First-principles data

At the PBEsol level, OTi3 (No. 65) shows a cell volume per atom of 13 Å3/atom. In the lab, OTi3 (P-31c) shows a volume of 13.72 Å³/atom (diffraction).
At the r²SCAN level, In3Ni2 (No. 164) ((11-20) plane strained biaxially by -1%) shows a cell volume per atom of 17 Å3/atom. In experiments on unstrained In3Ni2 (P-3m1), the volume is 17.65 Å³/atom (diffraction).
According to PBEsol, ordered TiPtGe0.5Sn0.5 (No. 160) has a cell volume per atom of 18 Å3/atom.
At the PET-OMAD-S (machine-learned potential) level, ordered Sn0.75Si0.25O2 (No. 65) shows a cell volume per atom of 11 Å3/atom.